Computed values

r2SCAN predicts that BaIrIn2 (space group Cmcm, #63) (at 2 GPa) has a mean atomic volume of 25.3 Å3/atom. Experimentally, BaIrIn2 (Cmcm) at ambient pressure has a volume of 25.71 Å³/atom (diffraction).

r²SCAN+D3(BJ) gives TaTi2S2Se4 (space group Cm) (-0.5% biaxial strain in the (001) plane) a mean atomic volume of 20.9 Å3/atom.

PET-OMat-S (machine-learned potential) gives TiPt6Ge6 (space group P6/mmm, #191) a mean atomic volume of 17.0 Å3/atom.

PBEsol gives Hf2GaC (space group R3m, #160) a mean atomic volume of 15.9 Å3/atom.

MEAM (force field) gives FePd7 (space group Fm-3m, #225) (+1.5% biaxial strain in the (110) plane) a mean atomic volume of 14.7 Å3/atom.

PBEsol gives Pr2Fe2O3Se2 (space group I4/mmm, #139) (+1.5% biaxial strain in the (001) plane) a mean atomic volume of 15.6 Å3/atom.

MACE-MPA-0 (machine-learned potential) gives V2CoGa (space group Ama2) a mean atomic volume of 12.6 Å3/atom.

PBEsol predicts that CoNiCu2 (space group P-6m2, #187) has a mean atomic volume of 10.8 Å3/atom.

r²SCAN+rVV10 predicts that WTiMo2Te8 (space group Imm2) (-1.2% uniaxial strain along [010]) has a mean atomic volume of 25.9 Å3/atom.

PBEsol gives MoMn3Te4 (space group P-43m, #215) (remark: doubtful) a mean atomic volume of 24.9 Å3/atom.

PBEsol gives BaSrCaPbSe4 (space group P-1, #2) (P2/m order) (remark: doubtful: it relaxed to a cell whose proportions differ from the given one's by over 8%) a mean atomic volume of 29.8 Å3/atom.

HSE06 predicts that La2InTe (space group R-3m, #166) has a mean atomic volume of 34.6 Å3/atom.

SevenNet-l3i5 (machine-learned potential) predicts that LaPtGe2 (space group Cmcm, #63) has a mean atomic volume of 21.6 Å3/atom.

AM05 gives LaAu2Li2 (space group I4/mmm, #139) (-1.6% biaxial strain in the (001) plane) a mean atomic volume of 20.1 Å3/atom.

MACE-MPA-0 (machine-learned potential) predicts that MgHfRh4Zn2 (space group P4/mmm, #123) (P4/mmm order with 100% unlike pairs) has a mean atomic volume of 14.9 Å3/atom.

MACE-MPA-0 (machine-learned potential) gives WRhCoCu (space group F-43m, #216) a mean atomic volume of 13.3 Å3/atom.